First-principles data

Formula & Space group & Case & lab value & Functional & Remark & Result \\
\hline
Mg2P2Se6 & #148 & - & - & DD-RSH-CAM & - & bandgap calculated with the DD-RSH-CAM functional 3.29 eV \\
orthorhombic NiGe & Pnma & (011) surface & - & r²SCAN & - & O adsorption energy (r2SCAN) 0.62 eV; N adsorption energy (r2SCAN) 1.18 eV; r2SCAN-calculated ΔΔE_ads(N − O) 0.558 eV \\
ScBC & #194 & - & - & r²SCAN+rVV10 & - & density ρ 4.22 g/cm^3; decomposition energy (negative if stable) 31 meV atom⁻¹; energy of cohesion 6.77 eV atom⁻¹; density of states at the Fermi energy 0.11 per eV per atom \\
Al2Cu3Ce & #65 & - & - & r²SCAN, from the Fermi surface & - & direction-averaged plasma frequency 3.69 eV \\
Hg2Na5 & #72 & - & - & r²SCAN & - & total magnetic moment per atom 0.00 μB per atom \\
chalcopyrite InAgTe2 & - & - & - & the Wannier-Mott model (on r²SCAN's masses and permittivity) & by the Wannier-Mott model & calculated exciton binding energy Eb accounted for in the optical band gap 0.01 eV \\
Cr8Sc7LaTe8O48 & #2 & - & - & HSE & - & total magnetic moment per atom 0.00 μB per atom \\
PdNbTi2 & #225 & - & - & r²SCAN & - & calculated Eg 0.00 eV \\
defect chalcopyrite Ga2ZnTe4 & - & - & band gap = 1.35 eV (defect chalcopyrite, 298 K, structure uncertain) & DD-r²SCANH with spin-orbit coupling & - & calculated Eg 1.64 eV \\
Nb3B4 & #71 & - & - & r²SCAN & - & G 214 GPa; elastic modulus 513 GPa \\
sulvanite-type VCu3Se4 & - & neutral missing Cu atom (Va_{Cu}), Cu-rich & - & r²SCAN & - & defect formation enthalpy ΔHf 1.01 eV \\
Zr3Ti2Si3 & P63/mcm & - & - & GGA-PBEsol & - & density ρ 5.52 g/cm^3; decomposition energy (negative if stable) -6 meV atom⁻¹; density of states at the Fermi energy 0.45 per eV per atom \\
BeAg2SiSe4 & #82 & - & - & the study of doping limits (r²SCAN, against HSE06's band edges) & - & EC − EF at the n-type doping limit 1.152 eV; p-type Fermi level limit above Ev 0.04 eV \\
Sb4Te2S & R-3m & - & - & r²SCAN+rVV10 & - & average volume per atom 30.4 A^3/atom \\
Cu6Zn3Sn3Se4S8 & Cm & (010) surface & - & r²SCAN & - & surface energy per unit area 0.49 J/m2 \\
A15 AlNb3 (211) surface & - & - & - & r²SCAN+rVV10 & - & workfunction 4.00 eV \\
ordered CuGaSe0.5S1.5 & #5 & - & - & r²SCAN & no self-trapped carrier was found & stabilisation energy of the self-trapped hole relative to the delocalised hole 0.00 eV \\
Y5Ge3 (11-22) surface & #193 & - & - & r²SCAN & - & surface energy per unit area 1.23 J/m2 \\
Tl2SiSe3 & #2 & - & - & r²SCAN+rVV10 & - & bulk elastic modulus 22 GPa \\
Th5Pb4 & P63/mcm & (11-22) surface & - & r²SCAN & on (11−22), next to Th & dissociation barrier of adsorbed NH3 (r2SCAN) 0.66 eV; r2SCAN TS energy for NH3 dissociation relative to the gas-phase molecule and clean surface -0.4 eV; r2SCAN dissociative adsorption energy of NH3 (adjacent fragments) -2.54 eV \\
ErRb2Cl5 (101) surface & #62 & - & - & r²SCAN+rVV10 & - & surface energy per unit area 0.20 J/m2 \\
Rh3BaAs2 (001) surface & #12 & - & - & RPBE & - & H adsorption energy (RPBE) -0.09 eV; CH3 adsorption energy (RPBE) 0.68 eV; energy of adsorption of H minus that of CH3 using the Hammer–Hansen–Nørskov revised PBE (RPBE) functional -0.78 eV \\
Ni3LiNa2O6 & #2 & - & - & r²SCAN+U & - & largest atomic magnetic moment 1.00 μ_B; saturation magnetization 0.00 T; min(E_non-FM) − EFM -4 meV per magnetic atom \\
Fe15Ti16Zr & #225 & - & - & r²SCAN & - & average volume per atom 13.9 A^3/atom \\
Ni8GeSi7 & P-1 & - & - & r²SCAN & - & heat of formation -0.44 eV atom⁻¹ \\
D03 W3Ta (331) surface & - & - & - & r²SCAN & - & surface energy per unit area 3.66 J/m2 \\
rock-salt MnTe (311) surface & #225 & - & - & r²SCAN & perhaps lowered by a distortion & surface energy per unit area 0.38 J/m2 \\
BiSb3Se6 & #11 & - & - & r²SCAN+rVV10 & - & calculated minimum direct band gap 0.83 eV \\
RhSr2O3 & #71 & - & - & r²SCAN & - & heat of formation -2.30 eV atom⁻¹ \\
AlMnY & #74 & - & - & r²SCAN+rVV10 & - & total magnetic moment per atom 0.00 μB per atom \\
ordered BeGe0.5Si0.5As2 & #82 & - & - & r²SCAN+rVV10 & - & degree of elongation of the equilibrium particle shape 1.04; ECS flatness 1; surface area fraction of the dominant form on the equilibrium crystal shape 33 %; average surface energy of the equilibrium crystal shape 1.169 J/m2; formation energy at a particle size of 5 nm -0.095 eV atom⁻¹; sphericity (Wulff construction) 0.96 \\
TmFeO3 & Pnma & - & volume = 11.10 Å³/atom (diffraction) & r²SCAN+U & - & average volume per atom 11.0 A^3/atom \\